Computed values

formula; symmetry; case; theory; remark; result; experiment
CdSnF6; R-3; -; revPBE; -; mean electron effective mass 0.55 m_e; -
Sn2BiTaO6; R-3, No. 148; -; PBEsol; -; formation energy -1.8 eV/atom; -
HfTaC2; R-3m, No. 166; with the lattice vectors of HfZrC2; LDA; -; "density of states within about 0.2 eV of the Fermi level 0.311 states/eV per atom; mean Fermi velocity 6.814 10⁵ m/s"; -
AsTaO4; Cmmm, No. 65; initial space group P-1; RPBE; doubtful: it includes the strain energy of another functional's geometry; energy relative to the Cmmm structure 0.01 meV/atom; -
Ga3N2As; P3m1, No. 156; +1% isotropic strain within the (0001) plane; PBEsol; -; "density of states within about 0.2 eV of the Fermi level 0.124 states/eV per atom; energy relative to the unstrained cell 1.638 meV/atom; mean in-plane stress, positive in tension 2.266 GPa"; -
ThCr2Si2-type BaCu2S2; -; uniaxially strained by +2% along [100], zero transverse strain; RPBE; -; "energy relative to the unstrained cell 2.592 meV/atom; uniaxial stress, positive in tension 2.124 GPa"; -
MgSeO4; Cmcm; -; PBE; -; "lattice constant a 5.497 Å; lattice constant b 8.342 Å; lattice constant c 6.681 Å; density 3.627 g/cm³; mean distance to the nearest neighbour 1.725 Å"; -
Ga2AlN3; P3m1, No. 156; -1.2% isotropic strain within the (10-10) plane; HSE06@PBE; -; calculated band gap 3.5 eV; Ga2AlN3 (alloy, P63mc): band gap 4.09 eV (film, photoluminescence peak)
SbAgSn2Al2; P-6m2, No. 187; -; PBE; -; "lattice constant a 4.981 Å; lattice constant c 6.438 Å; density 6.254 g/cm³; mean distance to the nearest neighbour 2.920 Å"; -
NaSnFBr2; P4/mmm, No. 123; -; PET-MAD-S 1.6 (machine-learned potential); -; formation energy -1.6 eV/atom; -
Cs2PtC2; P-3m1, No. 164; [0001] axis strained uniaxially by +3%; PET-OMat-S (machine-learned potential); -; "energy relative to the unstrained cell 20.81 meV/atom; uniaxial stress, positive in tension 6.951 GPa"; -
gamma-In2S3; -; -1% isotropic strain within the (0001) plane; PBE+D3(BJ); -; "energy relative to the unstrained cell 2.053 meV/atom; mean in-plane stress, positive in tension -1.428 GPa"; -
NaSb2NbO6; P4mm, No. 99; under 4 GPa; MACE-MPA-0+D3(BJ) (machine-learned potential); -; volume 14 Å³/atom; -
MgMnGe; P4/nmm, No. 129; [001] axis strained uniaxially by -2.25%; PBE; -; "density of states within about 0.2 eV of the Fermi level 0.590 states/eV per atom; spin polarisation near the Fermi level -28.79 %; largest spin moment on one atom 2.173 μB; energy relative to the unstrained cell 3.994 meV/atom; uniaxial stress, positive in tension -3.404 GPa"; unstrained MgMnGe (P4/nmm): ordered moment 3.3 μB (powder, for Mn, 2 K, neutron diffraction)
WS2; -; sheet, +1.5% uniaxial strain along a shortest lattice vector; PBEsol; -; "density of states within about 0.2 eV of the Fermi level 0.252 states/eV per atom; energy relative to the unstrained cell 2.246 meV/atom; uniaxial stress, positive in tension 1.621 N/m"; -
orthorhombic tridymite (SiO2); C2221; +3% uniaxial strain along [010]; PBEsol; -; calculated smallest direct gap 5.569 eV; unstrained SiO2 (P42/mnm): optical gap 8.75 eV (single crystal, 290 K, optical absorption threshold)
VZrC2; P4/mmm, No. 123; -; PBE; -; volume 11 Å³/atom; -
Ti8C5; R-3m, No. 166; +3% isotropic strain within the (0001) plane; SCAN; -; density of states within about 0.4 eV of the Fermi level 0.479 states/eV per atom; -
Mn2SnMoO7; Cm, No. 8; -; LDA; -; "shortest distance from Sn to its first shell of neighbours 1.953 Å; longest distance from Sn to its first shell of neighbours 2.249 Å"; -
HfS3; -; sheet; PBE; -; electron affinity 4.9 eV; -
rock-salt InP; -; -; PBE+D4; -; volume 21 Å³/atom; InP (F-43m): volume 25.41 Å³/atom (diffraction)
CeZn5; P6/mmm, No. 191; +2.4% isotropic strain within the (11-20) plane; RPBE+D3; doubtful; "density of states within about 0.2 eV of the Fermi level 1.157 states/eV per atom; spin polarisation near the Fermi level 61.21 %"; -
Fe2OF3; Amm2; -; PBEsol; doubtful; "density of states within about 0.4 eV of the Fermi level 0.748 states/eV per atom; spin polarisation near the Fermi level -81.73 %"; -
Na4Br3Cl; Pm-3m, No. 221; -; PBEsol; -; lowest optical phonon at the zone centre (negative if imaginary) 58.73 cm⁻¹; -